Compound, Space group, System, Theory, Remark, Result, measured
SnO, Cmc21, at 0.5 GPa, PBE+D3(BJ), -, average volume per atom 17 Å³/atom, SnO (Cmc21) at ambient pressure: volume 19.88 Å³/atom (diffraction)
cubic Ca3GeO, Pm-3m, lattice parameters set to Ca3PbO values, HSE06, -, calculated direct band gap 0.650 eV, "Ca3GeO (Imma): optical gap 0.8 eV (from a Tauc plot for a direct gap, at room temperature, by diffuse reflectance, on a pressed powder)"
trigonal Ge2SbGaTe5, P3m1, +1.6% isotropic strain within the (0001) plane, LDA, -, total energy per atom referenced to zero strain 2.681 meV per atom; mean in-plane normal stress in the tension-positive convention 1.079 GPa, -
monoclinic indium gallium oxide InGaO3, Cm, -1.6% strain applied along the [001] axis, PBE, -, calculated direct band gap 1.418 eV, "unstrained InGaO3 (β-Ga2O3 type, C2/m): band gap 3.3 eV (approximate)"
tetragonal ordered ZrGe0.5Si0.5O4, I-4, -2% isotropic strain within the (001) plane, PBE, -, total energy per atom referenced to zero strain 11.93 meV per atom; mean in-plane normal stress in the tension-positive convention -9.337 GPa, -
tetragonal barium manganese antimonide BaMnSb2, I4/mmm, +2.4% isotropic strain within the (001) plane, PBE, not the ground state, total magnetic moment per atom 1.0 μB/atom, -
tetragonal SiO2, I41/amd, +3% isotropic strain within the (100) plane, revPBE, -, total energy per atom referenced to zero strain 20.49 meV per atom; mean in-plane normal stress in the tension-positive convention 11.61 GPa, -
ScSbSeTe2, -, ultrathin sheet, PBE, -, calculated direct band gap 0.895 eV, -
BaPbH6, R-3m, -, WC, -, elastic stiffness constant C11 68.92 GPa; elastic stiffness constant C12 17.35 GPa; elastic stiffness constant C13 6.41 GPa; elastic stiffness constant C33 124.2 GPa; elastic stiffness constant C44 -0.50 GPa, -
rhombohedral potassium sodium gold antimonide KNa4AuSb2, R-3m, -, r2SCAN, -, me* 0.53 m_0, -
pyrochlore La2Ti2O7, Fd-3m, -1% biaxial strain in the (001) plane, MACE-MPA-0 (machine-learned potential), -, min. optical phonon freq. at Γ (imag. as negative) -140.2 cm⁻¹, -
NaSbSeTe, -, "sheet, -1.2% uniaxial strain along a shortest lattice vector", rev-vdW-DF2, -, ionization energy 4.9 eV, -
hexagonal sodium mercury antimonide NaHgSb, P63/mmc, -, PBE, doubtful: the smearing may have much effect on the result, GH 9.33 GPa; modulus of elasticity (Hill average) 24.72 GPa; elastic stiffness constant C11 74.45 GPa; elastic stiffness constant C12 43.75 GPa; ν_VRH 0.324; vL (polycrystal) 2.397 km/s, -
rock-salt SrSe, -, -, PBE, -, calculated direct band gap 2.802 eV, "smallest direct gap 4.47 eV (NaCl type, single crystal, 2 K, direct gap at X point)"
rhombohedral AlLaO3, R-3c, under 6 GPa pressure, PBEsol, -, ε(0) 24, "AlLaO3 (R-3c) at ambient pressure: static permittivity 24 (single crystal, 300 K, at 10 GHz)"
rhombohedral intermetallic Pt3IrAl4, R3, +1% strain applied along the [0001] axis, PBE, -, calculated band gap 0.0 eV, -
monoclinic barium magnesium bismuth antimonide BaMgBi2Sb2, Cm, -, PET-OMAD-S (machine-learned potential), -, bulk modulus B 34 GPa, -
emplectite (BiCuS2), -, -3% strain applied along the [100] axis, PET-OMAD-S (machine-learned potential), -, total energy per atom referenced to zero strain 4.317 meV per atom; uniaxial normal stress (compression negative) -1.786 GPa, -
B2PN, -, "ultrathin sheet, uniaxial strain εxx = -0.8%, x ∥ shortest lattice vector", PBEsol, -, electron affinity 3.2 eV, -
trigonal HgCd2S2Se, P3m1, under 1 GPa pressure, PBE, -, average volume per atom 27 Å³/atom, -
trigonal gallium aluminum nitride GaAl2N3, P-3m1, -, SevenNet-l3i5 (machine-learned potential), -, average volume per atom 9 Å³/atom, -
trigonal ordered Sn0.125Si0.875C, P3m1, -, PBE, doubtful: it includes the strain energy of another functional's geometry, E_form -0.1 eV per atom, -
trigonal hafnium tin selenide Hf2SnSe6, P-3m1, -, PBE+D3(BJ), -, E_form -1.0 eV per atom, -
orthorhombic ordered SrZr0.5Hf0.5O3, Amm2, -, LDA, doubtful: it includes the strain energy of another functional's geometry, E_form -3.8 eV per atom, -